Computed values

[PBEsol+DMFT] Fe3Ge (space group Fm-3m), Sn substituting for Fe (next to 4 Fe and 4 Ge), 1 in 24: largest paramagnetic-state d-shell local moment at long times = 2.428 Bohr magnetons, largest instantaneous d-shell magnetic moment = 2.661 Bohr magnetons
[HSE] Au4Ag3Sn2 (space group C2/m), (100) surface, 4.4 Å film (remark: doubtful: it includes the strain energy of another functional's geometry): E_surf = 0.7 J/m²
[r2SCAN+rVV10] ZnMnZr₂ (space group P4/mmm, no. 123), neutral missing zinc atom, 32-atom cell: DOS within ~0.4 eV of EF = 0.829 states/eV per atom
[HSE] YC (space group C2/m), (010) surface, 3.5 Å film: calculated band-gap energy = 0.0 eV
[GGA-PBEsol] GaMnGe (space group P4/nmm, no. 129), substitutional vanadium impurity at the manganese site, 1 in 8: substitutional energy = -0.1 eV
[GGA-PBEsol] Heusler GaCo₂Fe: net magnetization = 1.3 μB/atom [measured: saturation moment per atom 1.292 μB]
[r²SCAN] TlHg₂AgS₄ (space group I4̄2m, no. 121), substitutional cadmium impurity at the mercury site, 1 in 8: lattice parameter along the a axis = 5.937 Å, lattice constant c = 11.73 Å, average nearest-neighbor distance at the 4-coordinate dopant site = 2.550 Å, relative variation of the volume per atom = -0.116 %
[AM05] RuVTe₃ (space group R3̄, no. 148): DOS within ~0.4 eV of EF = 0.685 states/eV per atom, spin polarization near the Fermi level = 41.41 %, largest local magnetic moment (spin contribution) = 1.948 Bohr magnetons